{"formula": "S4TiZr", "sg": "P3m1, #156", "xc": "DFT-LDA", "volume [Å³/atom]": 19.6}
{"formula": "CrN2W", "sg": "P-3m1, #164", "case": "+2% strain applied along the [0001] axis", "xc": "GGA-PBE", "remark": "doubtful", "volume [Å³/atom]": 9.3}
{"formula": "CGeSn2", "sg": "R3m, #160", "xc": "GGA-PBEsol", "volume [Å³/atom]": 21.8}
{"formula": "AuMn", "sg": "Pm-3m, #221", "case": "-0.5% strain applied along the [001] axis", "xc": "PET-OMat-S (machine-learned potential)", "volume [Å³/atom]": 16.6}
{"formula": "C2HfTa", "sg": "P4/mmm, #123", "xc": "TPSS", "volume [Å³/atom]": 11.8}
{"formula": "Mo7N8W", "sg": "P3m1, #156", "xc": "MACE-MPA-0 (machine-learned potential)", "volume [Å³/atom]": 9.9}
{"formula": "Co2Cu", "sg": "P4/mmm, #123", "xc": "revPBE", "volume [Å³/atom]": 14.0}
{"formula": "GeO8Si3", "sg": "C2, #5", "case": "(001) biaxial strain, ε = -1%", "xc": "GGA-PBEsol", "volume [Å³/atom]": 14.3}
{"formula": "Cd2ZnTe3", "sg": "Cm", "case": "Cm order", "xc": "PET-MAD-S 1.6+D3(BJ) (machine-learned potential)", "volume [Å³/atom]": 32.2}
{"formula": "CoGeLi2O4", "sg": "P2/m, #10", "xc": "PET-OMat-S (machine-learned potential)", "volume [Å³/atom]": 9.1}
{"formula": "MoN2V", "sg": "P-6m2, #187", "xc": "MACE-MPA-0 (machine-learned potential)", "volume [Å³/atom]": 9.4}
{"formula": "Mg2Br3I", "sg": "P3m1", "case": "+1.5% uniaxial strain along [11-20]", "xc": "PBE+D3(BJ)", "volume [Å³/atom]": 28.3}
{"formula": "BaSrTi2O6 (BST50)", "sg": "R3m, #160", "case": "(0001) biaxial strain, ε = -1.6%", "xc": "MACE-MPA-0 (machine-learned potential)", "volume [Å³/atom]": 12.6}
{"formula": "Nb3Se8Ta", "sg": "P2/m, #10", "xc": "PBE+D3(BJ)", "volume [Å³/atom]": 21.3}
{"formula": "IrSi", "sg": "Pm-3m", "experiment": "IrSi (Pnma): volume = 13.99 Å³/atom (diffraction)", "xc": "GGA-PBE", "volume [Å³/atom]": 13.5}
{"formula": "cubic perovskite CsCaBr3", "sg": "Pm-3m", "case": "at 6 GPa", "xc": "GGA-PBE", "volume [Å³/atom]": 31.6}
{"formula": "In4P2AsSb", "sg": "Cm", "xc": "GGA-PBE", "volume [Å³/atom]": 29.6}
{"formula": "Mo2Se3Te", "sg": "Imm2, #44", "case": "(010) biaxial strain, ε = -3%", "xc": "r²SCAN+D3(BJ)", "volume [Å³/atom]": 20.8}
{"formula": "GaAlBP3", "sg": "C2221", "xc": "PET-OMat-S (machine-learned potential)", "volume [Å³/atom]": 17.3}
{"formula": "CdS3Zn2", "sg": "P3m1, #156", "case": "(0001) biaxial strain, ε = +1.6%", "xc": "GGA-PBEsol", "volume [Å³/atom]": 21.4}
{"formula": "AlB3N4", "sg": "Pmm2", "case": "at 8 GPa", "xc": "GFN1-xTB (tight binding)", "volume [Å³/atom]": 9.0}
{"formula": "GeTi", "sg": "Pm-3m", "xc": "GGA-PBEsol", "volume [Å³/atom]": 15.7}
{"formula": "GeO2Sn", "sg": "P4mm, #99", "xc": "rev-vdW-DF2", "volume [Å³/atom]": 16.0}
{"formula": "CuHf", "sg": "Pm-3m, #221", "xc": "AM05", "volume [Å³/atom]": 16.2}